Simulation summary

* SnAuAgIn (space group I-4m2): AM05 formation energy from the elements -0.02 eV/atom
* Cd4S3Te (space group Cm): PET-OMAD-S (machine-learned potential) min. optical phonon freq. at Γ (imag. as negative) 28.27 cm^-1
* Mg4PtPdGe2 (space group P-6m2): PET-OMat-S (machine-learned potential) GH 43.65 GPa, isotropic Young's modulus in the Voigt–Reuss–Hill (VRH) scheme 111.2 GPa, elastic stiffness c11 165.7 GPa, elastic stiffness c12 85.02 GPa, elastic stiffness c13 32.39 GPa, elastic stiffness c33 128.8 GPa
* TiGe2 (space group I4/mmm): SevenNet-0 (machine-learned potential) (remark: without LO-TO splitting) maximum zone-center phonon frequency (no LO-TO splitting) 148 cm^-1
* GaBr2I (space group P63/mmc): LDA (remark: doubtful: it relaxed to a cell whose proportions differ from the given one's by over 8%; without LO-TO splitting) maximum zone-center phonon frequency (no LO-TO splitting) 194 cm^-1
* AgGaP2Se5S (space group P1): PET-OMat-S+D3(BJ) (machine-learned potential) bulk elastic modulus 28 GPa
* tetragonal rutile SnO2, ε_[110] = -3%, uniaxial: HSE06 calculated minimum vertical band gap 2.976 eV [expt.: unstrained SnO2 (P42/mnm): band gap = 3.47 eV (298 K)]
* Cu2TlGaS4 (space group I-4): MACE-MPA-0 (machine-learned potential) average volume per atom 20.9 Å3/atom
* ZrTa (space group P4/nmm): HSE03 bulk elastic modulus 123 GPa
* Be3ZnS3Te (space group R3m): HSE06 (remark: without LO-TO splitting) maximum zone-center phonon frequency (no LO-TO splitting) 615 cm^-1
* BaAgP (space group P-6m2): HSE06 calculated minimum vertical band gap 1.414 eV
* Cu2O (space group Fd-3m): SevenNet-0 (machine-learned potential) average volume per atom 25.0 Å3/atom [expt.: Cu2O (Pn-3m): volume = 12.97 Å³/atom (diffraction)]
* NS2O (space group P-1): PET-OMAD-S+D3(BJ) (machine-learned potential) (remark: without LO-TO splitting) maximum zone-center phonon frequency (no LO-TO splitting) 1150 cm^-1
* Al4AsSb3 (space group P3m1): LDA formation energy from the elements -0.20 eV/atom
* H3BOF4 (space group P-1), at 6 GPa: rVV10 average volume per atom 7.6 Å3/atom [expt.: H3BOF4 (P-1) at ambient pressure: volume = 9.84 Å³/atom (diffraction)]
* TiMo3S6Te2 (space group P3m1), (0001)-plane biaxial strain: +1.5%: r²SCAN+D3(BJ) DOS within ~0.4 eV of EF 0.196 states/eV per atom, elastic strain energy 6.312 meV atom⁻¹, mean in-plane stress (negative in compression) 3.268 GPa
* rock-salt NaBr: HSE06@PBE calculated energy gap 5.31 eV [expt.: band gap = 7.5 eV (rock-salt, approximate)]
* BaInGe (space group P3m1): r2SCAN formation energy from the elements -0.61 eV/atom
* AgIn3As2Te2 (space group P-4m2): r2SCAN (remark: without LO-TO splitting) maximum zone-center phonon frequency (no LO-TO splitting) 210 cm^-1
* Ti3W3Ge2Si (space group P-62m): HSE06 average volume per atom 15.3 Å3/atom
* AlGeP (space group R3m): HSE06 calculated energy gap 1.18 eV
* PbTe (space group P63/mmc), +1.2% biaxial strain in the (11-20) plane: MACE-MPA-0 (machine-learned potential) average volume per atom 36.2 Å3/atom [expt.: unstrained PbTe (Fm-3m): volume = 29.18 Å³/atom (diffraction)]
* AgCuCdSnSe4 (space group I-4): r2SCAN density 5.692 g/cm3, mean nearest-neighbor separation 2.492 angstrom, cell parameter a 5.984 angstrom, c-axis length 11.71 angstrom, average Sn-site bond length (4 nearest neighbors) 2.579 angstrom
* Ga3In2P4Sb (space group Cm): r²SCAN+rVV10 (remark: doubtful) conduction-band effective mass 0.09 mₑ